Calculated properties

triclinic CGe10Si5 (P1, triclinic), neutral V_Si center (site 3 of 5), 32-atom cell, from the pure elements / LDA (remark: doubtful: it includes the strain energy of another functional's geometry) / formation enthalpy 2.5 eV
Cs2VF4 (I4/mmm), (001) surface, 21.9 Å film / vdW-DF-C09 (remark: not the ground state; doubtful: it includes the strain energy of another functional's geometry) / γ_surf 0.2 J m-2
CsCl-type ZnZr, Cu_Zn center, 1 in 16 / HSE06 / calculated E_LUMO − E_HOMO 0.000 eV
orthorhombic CoTi (Pnma, orthorhombic) / r²SCAN / lattice parameter a 5.224 angstrom / b lattice parameter 4.092 angstrom / lattice constant c 4.860 angstrom
trigonal I2La2Pb (P-3m1, trigonal), 2D sheet, 3 layers / r2SCAN+rVV10 / EA 4.1 eV
LiAgCu4Ga2S8 (Amm2) / PBEsol / formation energy per atom -0.5 eV/atom
orthorhombic H3NaO2 (Pbca, orthorhombic) / rVV10 / lattice parameter a 6.146 angstrom / b lattice parameter 6.178 angstrom / lattice constant c 11.44 angstrom [observed: a = 6.213 Å (298.15 K, diffraction, on the paper's own axes)]
MnP-type AsFe(001) slab (Pnma, orthorhombic), 5.9 Å film / BEEF-vdW (remark: not the ground state; doubtful: it includes the strain energy of another functional's geometry) / γ_surf 1.3 J m-2
tetragonal Ge2Ni2PtRh (P4mm, tetragonal), Al_Ge center (next to 4 Ni, 4 Pt and 1 Rh), 25% Al / LDA / D(E) averaged from about 0.4 eV below to about 0.4 eV above EF 0.602 states/eV per atom
tetragonal HI2K(100) slab (I4/mcm, tetragonal), 3.9 Å film / HSE06 / calculated minimum direct energy gap 5.005 eV
orthorhombic Ag5Ca2Zn5 (Pmmm, orthorhombic), neutral V_Ca center (next to 6 Ag and 12 Zn), 24-atom cell / r2SCAN+rVV10 / D(E) averaged from about 0.4 eV below to about 0.4 eV above EF 0.403 states/eV per atom
monoclinic MoO4Zn (P2/c, monoclinic) / DSH+SOC / calculated widest gap in the density of states around EF 4.352 eV / calculated E_LUMO − E_HOMO 4.352 eV [observed: band gap = 3.17 eV (powder, diffuse reflectance)]
rhombohedral Cd5S6Zn (R3, rhombohedral), Cl_S center (site 4 of 4), 1 in 12 / r²SCAN / lattice parameter a 7.148 angstrom / lattice constant c 20.38 angstrom / avg. dopant–NN distance (4 neighbors) 2.746 angstrom / ΔV/V (per-atom volumes) 2.805 %
trigonal IrO6PoRb (P312, trigonal), neutral Cu_i center, 27-atom cell / r²SCAN / maximum host-atom displacement Δr_max 0.204 angstrom
monoclinic Al4Ga4N7P (Cm, monoclinic), neutral P_Ga center (site 3 of 4), 32-atom cell, from the pure elements / PBEsol+D3(BJ) (remark: doubtful: it includes the strain energy of another functional's geometry) / formation enthalpy 3.1 eV
tetragonal BaGa3Si (I4mm, tetragonal), neutral Ba_i center, 45-atom cell, from the pure elements / PBEsol / formation enthalpy 3.6 eV
CaNi4Sb2 (P42/mnm), neutral Ni vacancy, 28-atom cell, from the pure elements / MACE-MPA-0 (machine-learned potential) / formation enthalpy 0.6 eV
tetragonal Co2Si2Zr (I4/mmm, tetragonal), Zn_Co center, 1 in 10 / HSE06 / ΔE_sub 1.6 eV
monoclinic GaIn7Te8 (C2, monoclinic), neutral V_In center (site 4 of 5), 32-atom cell, from the pure elements / r²SCAN (remark: doubtful: it includes the strain energy of another functional's geometry) / formation enthalpy 0.1 eV
tetragonal BaCaTe4(100) slab (P4/nbm, tetragonal), 6.9 Å film / r²SCAN / γ_surf 0.4 J m-2
B2 CoAl (Pm-3m), Ni substituting for Co, 1 in 16 / PBEsol / D(E) averaged from about 0.4 eV below to about 0.4 eV above EF 0.516 states/eV per atom
AgZn3InS5 (P1), Bi substituting for S (site 2 of 10), 1 in 20 / PBEsol / net spin magnetization integrated over the cell 1 Bohr magnetons / highest spin magnetic moment among all atomic sites 0.214 Bohr magnetons
tetragonal BIr2Zn2(100) slab (P4/mbm, tetragonal), 8.5 Å film / PET-OMat-S (machine-learned potential) / γ_surf 2.2 J m-2
tetragonal Cu5Ta (P4/mmm, tetragonal) / HSE06 (remark: doubtful: it includes the strain energy of another functional's geometry) / formation energy per atom 0.1 eV/atom
Ta3Nb9Cr4 (Pm-3m) / r²SCAN / atomic volume 16 Å³ per atom
CaYAuGe (F-43m), (110) surface, 10.1 Å film / PBEsol / work function φ 3.3 eV
Ca3Ag2Zn7 (C2/m), neutral Ca vacancy (20-fold site), 36-atom cell, from the pure elements / r²SCAN / formation enthalpy 2.4 eV
cubic GaOSr3 (Pm-3m, cubic) / MACE-MPA-0 (machine-learned potential) / bulk elastic modulus 37 GPa
α-O4SrU(11-20) slab, 3.9 Å film / HISS / E_vac − E_VBM 6.2 eV
InSbS3 (C2/m) / rVV10 / calculated minimum direct energy gap 1.109 eV
Zr2Fe3Si (P63/mmc), Hf substituting for Zr, 25% Hf / PBEsol+DMFT / largest paramagnetic-state d-shell local moment at long times 0.889 Bohr magnetons / largest instantaneous d-electron local moment 1.940 Bohr magnetons
orthorhombic CuMnPt3(001) slab (Cmcm, orthorhombic), 3.9 Å film / PBEsol (remark: not the ground state) / work function φ 5.3 eV